Simulation summary

According to rev-vdW-DF2, trigonal Ti2SeTe3 [No. 156] has a bulk modulus of 33 GPa.
In experiments on SnSSe (alloy, P-3m1), the band gap is 1.59 eV (nanostructure, diffuse reflectance). At the HSE06@PBE level, SnSSe [Cm] shows a calculated band gap of 1.33 eV.
At the RPBE level, rhombohedral Ti4C3 [No. 166] shows a density of states within about 0.2 eV of the Fermi level of 0.777 states/eV per atom.
At the GGA-PBEsol level, orthorhombic InAuCu [No. 74] (remark: doubtful: it includes the strain energy of another functional's geometry) shows an energy of formation of -0.05 eV per atom.
According to MACE-MPA-0 (machine-learned potential), tetragonal SrMgNb2O6 [No. 123] has an energy of formation of -2.57 eV per atom.
According to GGA-PBE, tetragonal LiLaTi2O6 [No. 123] has a calculated smallest direct gap of 2.200 eV.
According to TPSS, trigonal In2AlAs3 [No. 156] (at the lattice parameters of In2GaAs3) (remark: doubtful: the gap is so narrow that the bands may be crossed or inverted) has a calculated smallest direct gap of 0.130 eV.
According to MACE-MPA-0 (machine-learned potential), orthorhombic IrNiCu2 [No. 25] (remark: without LO-TO splitting) has a top optical phonon of 219 cm⁻¹.
At the Tersoff (force field) level, monoclinic SiGe [No. 8] (-1.5% axial strain in the [100] direction) shows a volume of 23.3 Å³ per atom.
According to GGA-PBEsol, bcc Ta (remark: doubtful) has a mean distance to the nearest neighbour of 2.843 Å and a mean distance from the Ta site to its 8 nearest neighbours of 2.843 Å.
At the PBE0@PBE level, monoclinic WMo3S5Se3 [No. 6] (applied [010]–[001] shear of +2.25%) shows a calculated smallest direct gap of 2.332 eV.
According to DFT-LDA, tetragonal HgBr [No. 139] (applied [110]–[001] shear of +2.25%) has a hole mass (harmonic mean over directions) of 0.662 m_e.
At the GGA-PBEsol level, orthorhombic Zn2SSe [No. 31] shows a volume of 20.8 Å³ per atom.
According to WC, wurtzite GaSb [No. 186] has a volume of 28.6 Å³ per atom.
At the revPBE level, trigonal In2GaTe3 [No. 164] (remark: doubtful) shows a density of states within about 0.2 eV of the Fermi level of 0.436 states/eV per atom.
At the r²SCAN+rVV10 level, AlB3N2P2 [Imm2] (remark: doubtful: it includes the strain energy of another functional's geometry) shows an energy of formation of -0.35 eV per atom.
According to MACE-MPA-0 (machine-learned potential), FeCo3PtNi3 [P-4m2] has a shear modulus (Hill average) of 104.9 GPa, a Young's modulus (Hill average) of 269.3 GPa, an elastic constant C11 of 300.2 GPa, an elastic constant C12 of 154.8 GPa, an elastic constant C13 of 166.1 GPa and an elastic constant C33 of 298.5 GPa.
According to GGA-PBEsol, NbMoN2 [P-6m2] (+2% biaxial strain in the (0001) plane) has a volume of 10.4 Å³ per atom.
According to PBE+D3(BJ), trigonal WVS2Se2 [No. 156] (at the lattice parameters of WMoS2Se2) has a density of states within about 0.2 eV of the Fermi level of 0.269 states/eV per atom, a spin polarisation near the Fermi level of -35.32 % and a largest spin moment on one atom of 0.738 μB.
According to r²SCAN, orthorhombic Pb3ZrTi2O9 [No. 25] (biaxially strained by -1% in the (100) plane) has a volume of 13.4 Å³ per atom.
At the GGA-PBEsol level, pyrochlore In2Ge2O7 (at 2 GPa) shows a mean electron mass of 0.19 electron masses.
According to MACE-MPA-0 (machine-learned potential), In2AlAs2Sb [P3m1] (-2.4% biaxial strain in the (0001) plane) has a volume of 28.4 Å³ per atom.
Experimentally, TaAl3 (I4/mmm) has a volume of 15.75 Å³/atom (293 K, diffraction). According to GGA-PBEsol, D022 TaAl3 has a volume of 15.6 Å³ per atom.
According to r²SCAN+rVV10, hexagonal KMgBO3 [No. 194] has an energy of formation of -2.67 eV per atom.
According to GGA-PBE, trigonal Ge2BiGaTe5 [No. 156] (remark: doubtful: it includes the strain energy of another functional's geometry) has an energy of formation of -0.13 eV per atom.
At the TPSS level, cubic Cu2CoSn [No. 225] (at 8 GPa) shows a net moment of 0.22 μB per atom.
At the GGA-PBE level, MnO [P42/mmc] (on the lattice of CuO) shows a net moment of 1.68 μB per atom.
According to HSE, trigonal In2Ga3AuSb6 [No. 156] has a calculated band gap of 0.00 eV.
According to AM05, CsLiCrO4 [F-43m] has a volume of 19.2 Å³ per atom.
According to PET-OMat-S (machine-learned potential), cubic GdBi [No. 225] (biaxially strained by +1.6% in the (111) plane) has an energy relative to the unstrained cell of 2.853 meV/atom and a mean in-plane stress, positive in tension of 0.923 GPa.
At the PBE+D3(BJ) level, trigonal Ti2VMoS8 [No. 156] shows an energy of formation of -1.13 eV per atom.
According to SCAN, trigonal Ca2Zn2S3Se [No. 156] has an energy of formation of -1.44 eV per atom.